Measurements on ZnO (wurtzite, P63mc) find a band gap of 3.37 eV. Within DFT (PBE), rocksalt ZnO is found to have a computed minimum direct energy gap of 2.021 eV.
Experimentally, Al0.5In0.5P (alloy, F-43m) has a smallest direct gap of 2.69 eV (film, 5 K). Within GW (G0W0 from PBE), indium aluminum phosphide (InAlP<sub>2</sub>) in #156 (+1.6% (0001) biaxial strain, out-of-plane dimension fixed) is found to have a computed minimum direct energy gap of 2.196 eV.
In the lab, BP (F-43m) shows a smallest direct gap of 4.25 eV (film, photo- and electroreflectance). zincblende BP in #216 (under 20 GPa) was studied in GW (G0W0 from PBE), where its computed minimum direct energy gap equals 4.420 eV.
When GaCuO2 (Pna21) is measured, the band gap is 1.47 eV (powder, diffuse reflectance absorption edge). Within rev-vdW-DF2, 2H-GaCuO<sub>2</sub> in #194 is found to have a computed minimum direct energy gap of 1.481 eV.
When CuScO2 (3-layer polytype, R-3m) at ambient pressure is measured, the optical gap is 3.88 eV (powder, UV-vis absorption spectra). Within DFT (PBEsol), delafossite CuScO<sub>2</sub> in #166 (under 7.5 GPa) is found to have a computed minimum direct energy gap of 2.156 eV.
Within DFT (LDA), antiperovskite K<sub>3</sub>BrO is found to have a computed minimum direct energy gap of 0.734 eV.
As measured, GaP0.5As0.5 (alloy, F-43m) has a smallest direct gap of 2.04 eV (polycrystal, 1e+17 carriers per cm³, 300 K, electroreflectance). Within GW (G0W0 from PBE), CuAu-ordered Ga<sub>2</sub>PAs is found to have a computed minimum direct energy gap of 1.658 eV.
Within DFT (PBE), α-BeSO<sub>4</sub> is found to have a computed minimum direct energy gap of 7.269 eV.
In the lab, unstrained ZnGeN2 (orthorhombic, Pna21) shows a band gap of 3.3 eV. ZnGeN<sub>2</sub> in #166 (-3.6% (0001) biaxial strain, out-of-plane dimension fixed) was studied in DFT (PBE), where its computed minimum direct energy gap equals 1.161 eV.
When MgGeN2 (Pna21) is measured, the band gap is 4.28 eV (film, optical transmittance). Within PBE+D3, MgGeN<sub>2</sub> in #156 (under biaxial strain of -1.5% in the (0001) plane) is found to have a computed minimum direct energy gap of 0.237 eV.
Measurements on unstrained BeSe (zincblende, F-43m) find a smallest direct gap of 5.5 eV (direct gap at zone centre). zinc-blende BeSe in F-43m (-1.2% uniaxial strain along [110]) was studied in DFT (PBE), where its computed minimum direct energy gap equals 4.203 eV.
CaCdC2O6 in R-3 was studied in HSE06@PBE, where its computed minimum direct energy gap equals 6.353 eV.
Experiment gives TiBaO3 (tetragonal, P4mm) at ambient pressure a smallest direct gap of 3.05 eV (single crystal, 298 K, from k^2 extrapolation, optical absorption edge). Within hybrid DFT (HSE06), rhombohedral TiBaO<sub>3</sub> in #160 (under 7.5 GPa) is found to have a computed minimum direct energy gap of 3.443 eV.
KZnAs in P-6m2 was studied in HSE06@PBE, where its computed minimum direct energy gap equals 1.215 eV.
rocksalt CsF was studied in HSE06@PBE, where its computed minimum direct energy gap equals 7.712 eV.
Experimentally, LiF (Fm-3m) at ambient pressure has a band gap of 14.2 eV. Within GW (G0W0 from PBE), lithium fluoride (LiF) (under 3 GPa) is found to have a computed minimum direct energy gap of 14.22 eV.